DFT results

Cu-Ni-Sn compound Cu2NiSn (F-43m), under 5 GPa pressure | PBE | volume 13.5 Å³/atom; vs experimental value: Cu2NiSn (Fm-3m) at ambient pressure: volume 13.26 Å³/atom (diffraction)
hafnium zirconium oxide (Hf3ZrO8) (Amm2), (100) in-plane biaxial strain of +0.8% | PBEsol | energy relative to the unstrained cell 1.175 meV/atom | mean in-plane stress, positive in tension 2.363 GPa
hafnium tantalum niobium carbide (HfTa2NbC4) (P2/m) | PET-OMAD-S (machine-learned potential) | formation energy -0.79 eV/atom
GeIn4O8 (C2/m) | LDA (remark: doubtful) | hole mass (harmonic mean over directions) 4.245 m_e
CsLuC2O6 (C2/c), -2% uniaxial strain along [100] | r2SCAN | mean electron effective mass 1.06 m_e
Sr3TiRu2O9 (Cmmm), +1.5% uniaxial strain along [100] | PBE | lattice constant a 5.669 Å | lattice constant b 16.68 Å | lattice constant c 3.950 Å | density 5.842 g/cm³ | mean distance to the nearest neighbour 2.131 Å | shortest distance from Ru to its first shell of neighbours 1.975 Å
Al4As3P (R3m), under biaxial strain of +3% in the (0001) plane, other dimensions fixed | PBEsol | energy relative to the unstrained cell 20.91 meV/atom | mean in-plane stress, positive in tension 4.839 GPa
barium strontium telluride (Ba3SrTe4) (Pm-3m) | LDA | volume 39.3 Å³/atom